First-principles data

* AuCuF2 (R3m), at 1.5 GPa: PBE average v_F 0.954 10⁵ m/s, largest local spin magnetic moment μ_spin 0.186 μB
* AgAuCuIn (P3m1): AM05 (remark: doubtful) average v_F 10.51 10⁵ m/s
* ScBN2 (P4/mmm): PBEsol average v_F 4.715 10⁵ m/s
* Co2FeSi (Fm-3m), under biaxial strain of +1% in the (001) plane: PBE average v_F 2.916 10⁵ m/s, largest local spin magnetic moment μ_spin 2.845 μB; vs experimental value: unstrained Co2FeSi (L2_1 full Heusler, Fm-3m): ordered moment 2.6 μB (for Fe, 300 K, XMCD at L2)
* TbN (Fm-3m), +0.8% [111] uniaxial strain: PBE average v_F 0.855 10⁵ m/s, largest local spin magnetic moment μ_spin 5.876 μB, E_strain 0.674 meV per atom, uniaxial stress (tension positive) 2.075 GPa; vs experimental value: unstrained TbN (Fm-3m): ordered moment 7 μB (powder, for Tb, neutron diffraction)
* Se (Pbam): PBE+D3(BJ) (remark: doubtful) average v_F 11.25 10⁵ m/s
* α′-InAg3, under 10 GPa: PBE average v_F 12.44 10⁵ m/s
* VPbN2 (R-3m): LAK average v_F 4.895 10⁵ m/s